- layered perovskite RuSr2O4 (space group I4/mmm): HSE computed E_gap 0.00 eV
- Al6MoTi (space group C2/m), (010) facet, 9.5 Å thick: GGA-PBE computed E_gap 0.00 eV
- AgLi3 (space group Fm-3m), (110) facet, 9.1 Å thick: AM05 computed E_gap 0.00 eV
- Zn5S3Te2 (space group C2), (100) surface, 17.8 Å film: HSE06@PBE computed E_gap 2.04 eV
- Mg2SSe (space group P3m1), (11-20) facet, 8.3 Å thick: HSE computed E_gap 3.95 eV
- ScLa3 (space group Imm2), (100) facet, 5.4 Å thick: GGA-PBEsol computed E_gap 0.00 eV
- MgBi2O6 (space group P42/mnm), (100) surface, 4.9 Å film: r2SCAN0 computed E_gap 3.15 eV; vs experiment: MgBi2O6 (P42/mnm): optical gap 1.8 eV (at an unstated temperature, on a degenerate n-type polycrystal)
- Au2La (space group P6/mmm), (10-11) facet, 8.1 Å thick: GGA-PBEsol computed E_gap 0.00 eV
- BiAu2Pb6Ag6Sb (space group Amm2): GGA-PBEsol computed E_gap 0.00 eV
- NiGe, slab cut parallel to the (001) plane, around 12 angstroms thick, outermost germanium swapped out for aluminum: GGA-PBEsol computed E_gap 0.00 eV
- WSeTe (space group P-3m1): rSCAN computed E_gap 0.75 eV
- Al2GaP3 (space group Imm2), (010) facet, 11.6 Å thick: HSE06@PBE computed E_gap 1.93 eV